Simulation summary

ZnCaPbS3 (Cmcm, #63) / WC (remark: doubtful: it includes the strain energy of another functional's geometry) / E_form -1.11 eV/atom
Zn4PdHf (P4/mmm, #123) / HSE06 / DOS within ~0.2 eV of E_F 0.392 states/eV per atom
Sn2Ti2ZrS10 (P3m1, #156) / r²SCAN+D3(BJ) / cell length a 3.571 angstrom / length of lattice vector c 29.10 angstrom
MgCd2HgTe4 (Pm), Ag substituting for Mg, 1 in 4 / HSE06 (remark: doubtful) / ΔE_sub 2.56 eV
AlPtHf (P-62m, #189) / rev-vdW-DF2 (remark: doubtful: it includes the strain energy of another functional's geometry) / E_form -1.06 eV/atom
Ni2InTaO6 (R3) / HSE06 / calculated largest eigenvalue gap in the neighborhood of the Fermi level 4.460 eV / calculated E_gap (HOMO-LUMO) 4.460 eV / maximum local spin moment 1.727 μB
Pb3Se2Te (P2/m, #10), v(Te)^{0} center, 24-atom cell / r²SCAN / average nearest-neighbor outward relaxation at the defect site -0.178 angstrom / maximum change in position of a host atom 0.424 angstrom
Al2Au2MgBa (P-3m1, #164) / r²SCAN / cell length a 4.502 angstrom / length of lattice vector c 7.922 angstrom
GaRuMg2 (P6_3/mmc, #194) / PBEsol+DMFT / maximum PM-phase persistent d-shell moment 0.069 μB / largest unscreened (instantaneous) d-shell local moment 1.337 μB / quasiparticle mass enhancement 1/Z 1.100
TaZrHfTiSe8 (P2/m, #10) / r²SCAN+D3(BJ)+SOC / calculated bandgap energy 0.00 eV
W3Ta5 (P4/mmm, #123), Pb(Ta) center (site 3 of 3), 1 in 20 / HSE06 / ΔE_sub 2.00 eV
Sr2Sb (I4/mmm, #139), (100) slab, 9.9 Å film / r²SCAN / vacuum work function 2.33 eV
Rb2NaRhBr6 (P-3m1), neutral F interstitial, 30-atom cell / SCAN+rVV10 / net magnetic moment of the simulation cell (spin only) 1.001 μB / maximum local spin moment 0.270 μB
GaIn3N2As2 (Amm2, #38) / LDA / DOS within ~0.4 eV of E_F 0.155 states/eV per atom
Cd4SiGe3P4As4 (P1) / r²SCAN / electron effective mass 0.07 mₑ
Ni3Al (Pmmn) / MS-PBEl / DOS within ~0.2 eV of E_F 1.237 states/eV per atom
VGeO4 (I4_1md, #109) / PET-OMat-S (machine-learned potential) / bulk modulus B 219 GPa
GaAlSr2Ba4O2 (I4/mmm, #139) / vdW-DF3-opt1 / bulk modulus B 39 GPa
Pt2YLa (Amm2, #38), (010) slab, 3.8 Å film / r²SCAN / DOS within ~0.2 eV of E_F 0.642 states/eV per atom
NbTe4 (P4/mcc, #124), (100) slab, 19.5 Å film / r²SCAN+SOC / vacuum work function 4.83 eV
Ag6Au8Pt (R-3, #148), v(Au)^{0} center (next to 6 Ag and 7 Au), 30-atom cell / PBEsol / DOS within ~0.4 eV of E_F 0.287 states/eV per atom
ScHfAs (Pmm2, #25) / TPSS / DOS within ~0.4 eV of E_F 0.710 states/eV per atom
In2PtLi (Fm-3m, #225), v(In)^{0} center, 32-atom cell / LDA / DOS within ~0.4 eV of E_F 0.299 states/eV per atom
MoTaS2Se2 (Pmc2_1, #26), two-dimensional (2D) nanosheet, 4 layers / r²SCAN+rVV10 / DOS within ~0.2 eV of E_F 0.463 states/eV per atom
AlGaInP3 (Cc, #9), (010) slab, 5.9 Å film / WC / E_vac − E_VBM 5.21 eV
ordered CaMg1.5Zn0.5 (P6_3/mmc, #194), (10-10) slab, 10.6 Å film / r²SCAN / surface energy γ 0.74 J m⁻²
LaPtSn2 (P21/m), Zr substituting for La (15-fold site), 1 in 8 / AM05 / DOS within ~0.4 eV of E_F 0.390 states/eV per atom
D019 InNi3, Nb(In) center, 1 in 6 / PBEsol / cell length a 5.232 angstrom / length of lattice vector c 4.173 angstrom / average distance from the dopant site to its 12 nearest neighbors 2.581 angstrom / relative change in volume per atom -1.070 %
PtZnCaGe2 (I-4m2, #119), (100) slab, 6.2 Å film / HSE06 / vacuum work function 3.99 eV
Pb4Sr4S4TeSe3 (R3m, #160) / HSE06 / excess enthalpy over a mechanical mixture of R3m SrPbSSe and R3m SrPbSTe 9.406 meV atom⁻¹
In5GaAs2Sb4 (Pm), neutral As-on-Sb antisite (site 1 of 4), 24-atom cell, from the pure elements / BEEF-vdW (remark: doubtful: it includes the strain energy of another functional's geometry) / E_form -0.25 eV
NbCrSr2O6 (C2/m, #12), S(O) center (5-fold site), 1 in 18 / PBEsol (remark: not the ground state) / calculated largest eigenvalue gap in the neighborhood of the Fermi level 0.389 eV / calculated E_gap (HOMO-LUMO) 0.389 eV [experiment: undoped NbCrSr2O6 (Fm-3m): band gap 2.36 eV (diffuse reflectance)]